DFT results

* CdHgSTe in P3m1, (11-20) slab, slab thickness = 8.9 Å: HSE06 electron affinity 4.26 eV
* SrMnO3 in P63/mmc: r2SCAN (remark: not the ground state) largest spin moment on one atom 2.791 μB [observed: SrMnO3 (Pm-3m): ordered moment 2.6 μB (for Mn, 77 K, neutron diffraction)]
* CoNiAl2 in P21, (001) slab, slab thickness = 13.7 Å: PBEsol density of states within about 0.2 eV of the Fermi level 0.691 states/eV per atom
* In3Al2GaP3As3 in Cm: PBEsol (remark: doubtful) mean electronic relative permittivity 11.30, long-wavelength refractive index (mean over directions) 3.361
* In4GaPAs4 in Imm2: MACE-MPA-0+D3(BJ) (machine-learned potential) volume 26.9 Å³/atom
* ordered Mg0.5Zn0.5O in Pmn21, (100) slab, slab thickness = 8.3 Å: PBE0@PBE ionization potential 7.62 eV
* InBP2 in P3m1: PBE+D3(BJ) density of states within about 0.2 eV of the Fermi level 0.104 states/eV per atom
* 1T-hafnium disulphide, ultrathin sheet, 3 ML: PBEsol electron effective mass 0.43 m_e
* SnPb3Se4, sheet: PBE (remark: doubtful) electron affinity 3.23 eV
* pyrite-type magnesium fluoride, Cu replacing Mg (Cu(Mg)), doped with 25% copper: PBE net spin moment of the cell 1 μB, largest spin moment on one atom 0.747 μB
* TiTaSi4, (110) film, about 8 Å thick (on the ordered crystal's own axes): r2SCAN work function 4.21 eV
* W3SeS5, ultrathin sheet: PET-OMAD-S+D3(BJ) (machine-learned potential) (remark: doubtful: the cell and its end members may not have kept one structure) energy of mixing from WSe2 and WS2 as such sheets -2.028 meV/atom
* TiVMo6N8 in P-3m1: RPBE (remark: doubtful: it includes the strain energy of another functional's geometry) energy of mixing from TiMo3N4 and VMo3N4 in the P63/mmc structure -0.295 meV/atom
* WMoSeTe3 in P3m1, neutral Se-on-W antisite (Se(W)), periodic cell with 24 atoms: LDA (remark: doubtful) net spin moment of the cell 0.213 μB, largest spin moment on one atom 0.073 μB
* Ru4Cu3Ag in R-3m: PET-OMAD-S (machine-learned potential) formation energy 0.39 eV/atom
* In4GaAs2Sb3 in R3m, (11-20) slab, slab thickness = 6.7 Å: PBEsol electron affinity 4.53 eV
* B1 silver(I) chloride: PBE0@PBE calculated band gap 3.11 eV [observed: band gap 3.2 eV (298 K)]
* Ag3Cu3AlSn in Pm, neutral Al-on-Cu antisite (site 3 of 3), 32-atom cell, from the pure elements: PET-MAD-S 1.6 (machine-learned potential) formation energy 0.10 eV
* Fe2CoNi in Cm, (010) slab, slab thickness = 3.8 Å: r²SCAN+rVV10 density of states within about 0.2 eV of the Fermi level 0.773 states/eV per atom, spin polarisation near the Fermi level -64.88 %, largest spin moment on one atom 3.099 μB
* Mo4SeS3Te4, Ta substituting for Mo (next to 2 S, 1 Se and 3 Te) in a sheet, 1 in 16: PBEsol substitution energy -0.28 eV
* vacancy-ordered double perovskite potassium hexabromoosmate(IV): PBE density of states within about 0.4 eV of the Fermi level 0.441 states/eV per atom, spin polarisation near the Fermi level -67.68 %, largest spin moment on one atom 1.312 μB
* In3Ga2Al3P8 in Cm: PBEsol hole mass (harmonic mean over directions) 0.246 m_e
* ordered LiCl0.5Br0.5 in P3m1, (11-20) slab, slab thickness = 16.0 Å: MS2 electron affinity 1.48 eV
* hcp copper, (0001) slab, slab thickness = 8.3 Å: PBEsol distance between the film's outermost nuclei 6.148 Å, shortest distance between two atoms 2.509 Å
* Sc2TaNbO8 in Immm: PBEsol hole mass (harmonic mean over directions) 2.090 m_e, shear modulus (Hill average) 93.84 GPa, Young's modulus (Hill average) 243.6 GPa, highest zone-centre vibration of the computed cell 806.3 cm⁻¹, Poisson's ratio (Hill average) 0.298, longitudinal speed of sound in a polycrystal 7.521 km/s
* YRuBi in F-43m, (110) slab, slab thickness = 11.8 Å: MACE-MPA-0 (machine-learned potential) surface energy 0.75 J/m2
* FeNiB in Ima2, (010) surface, 7.5 Å film: PBEsol mean distance to the nearest neighbour 2.028 Å, distance between the film's outermost nuclei 6.537 Å, shortest distance between two atoms 1.898 Å
* MgCdZnO3 in Cmc21: PBE+D3(BJ) formation energy -1.73 eV/atom
* Al3P2As in P3m1, (11-20) surface, 3.9 Å film: PBE+D3(BJ) (remark: doubtful: it includes the strain energy of another functional's geometry) surface energy 0.91 J/m2
* Ga3PAsSb in P3m1, (11-20) surface, 8.1 Å film: HSE06 calculated smallest direct gap 1.935 eV
* WC-type molybdenum monocarbide, (11-20) slab, slab thickness = 5.8 Å: PBEsol surface energy 3.76 J/m2
* tistarite (titanium sesquioxide): revPBE (remark: doubtful) density of states within about 0.2 eV of the Fermi level 0.418 states/eV per atom